DFT results

r2SCAN gives Bi2Si2O7 (space group C2/m) (-0.5% biaxial strain in the (001) plane) a cell volume per atom of 13.9 A^3/atom.

HSE06 gives TiPt2Al5 (space group I4/mmm) a cell volume per atom of 15.1 A^3/atom.

rev-vdW-DF2 predicts that MnSe5F (space group P1) has a cell volume per atom of 23.7 A^3/atom.

PBEsol gives CdCu7O8 (space group #156) ((0001)-plane biaxial strain: -1%) a cell volume per atom of 11.5 A^3/atom.

SevenNet-l3i5 (machine-learned potential) gives Ta3WAl12 (space group Immm) a cell volume per atom of 15.7 A^3/atom.

PBEsol gives Ag2CsP (space group #141) a cell volume per atom of 35.6 A^3/atom.

r2SCAN+rVV10 predicts that Mo4NiTi5 (space group #123) has a cell volume per atom of 15.1 A^3/atom.

r2SCAN predicts that Pd3Te8 (space group #148) has a cell volume per atom of 25.6 A^3/atom.

MACE-MPA-0 (machine-learned potential) predicts that Ba3O2P2Se6 (space group #164) has a cell volume per atom of 28.6 A^3/atom.

MACE-MPA-0 (machine-learned potential) gives BaLaO6RuSr (space group #216) (remark: not the ground state) a cell volume per atom of 15.9 A^3/atom.

SevenNet-l3i5 (machine-learned potential) gives SrCu2GeS4 (space group I-42m) a cell volume per atom of 20.9 A^3/atom. Experimentally, SrCu2GeS4 (P32) has a volume of 20.81 Å³/atom (diffraction).

r2SCAN gives Au4In (space group Imma) a cell volume per atom of 18.6 A^3/atom.